{"compound": "ordered Ge0.25Si0.75O2", "space_group": "C2", "method": "LDA", "hole conductivity effective mass (directional harmonic mean) [m0]": 2.041}
{"compound": "PbCaTa2O6", "space_group": "I-42m", "method": "r²SCAN", "electronic density of states near the Fermi level (within about 0.2 eV) [states/eV per atom]": 0.344}
{"compound": "WSeTe", "system": "atomically thin sheet", "method": "LDA", "remark": "doubtful", "vacuum work function [eV]": 4.8}
{"compound": "Ta5VC2N4", "space_group": "Cm", "method": "PET-OMat-S (machine-learned potential)", "compression modulus [GPa]": 292}
{"compound": "TlNaO", "space_group": "P4/nmm", "method": "GGA-PBE", "cell volume per atom [Å³/atom]": 22}
{"compound": "ordered Ge0.375Si0.625", "space_group": "Amm2", "method": "r²SCAN", "effective mass of electrons [m0]": 0.35}
{"compound": "Nb2S3Se", "system": "sheet", "method": "GGA-PBEsol", "remark": "doubtful", "vacuum work function [eV]": 6.0}
{"compound": "ordered Sc0.75Al0.25N", "space_group": "P2/c", "method": "r²SCAN", "remark": "doubtful: it includes the strain energy of another functional's geometry", "energy per atom referenced to the I4/mmm atomic arrangement [meV/atom]": -24.77}
{"compound": "LiCo2Sn", "space_group": "Fm-3m", "method": "GGA-PBEsol", "cell volume per atom [Å³/atom]": 13}
{"compound": "C16 Zr2Ni", "space_group": "I4/mcm", "method": "r²SCAN", "cell volume per atom [Å³/atom]": 18, "experiment": "volume = 18.47 Å³/atom (diffraction)"}
{"compound": "Si2N2O", "space_group": "Cmc21", "system": "-1.5% biaxial strain in the (010) plane", "method": "GGA-PBE", "maximum distance from O to its first-shell neighbors [Å]": 1.633, "out-of-plane strain ε_⊥ for the (010) orientation [%]": 0.697}
{"compound": "Zr4WC5", "space_group": "R-3m", "system": "-1.5% uniaxial strain along [0001]", "method": "MACE-MPA-0 (machine-learned potential)", "E_strained − E_unstrained [meV/atom]": 4.065, "uniaxial stress (tension positive) [GPa]": -6.893}
{"compound": "CdPtF6", "space_group": "R-3m", "method": "GGA-PBEsol", "formation energy from the elements [eV/atom]": -1.6}
{"compound": "Zr3Mo3Si2", "space_group": "R32", "system": "+1% biaxial strain in the (0001) plane", "method": "GGA-PBE", "electronic density of states near the Fermi level (within about 0.2 eV) [states/eV per atom]": 1.036}
{"compound": "Cd2Hg2ZnTe5", "space_group": "R3m", "system": "+0.75% biaxial strain in the (0001) plane", "method": "Stillinger-Weber (force field)", "cell volume per atom [Å³/atom]": 33}
{"compound": "ordered GaAs0.5Sb0.5", "space_group": "R3m", "method": "GGA-PBEsol", "formation energy from the elements [eV/atom]": -0.2}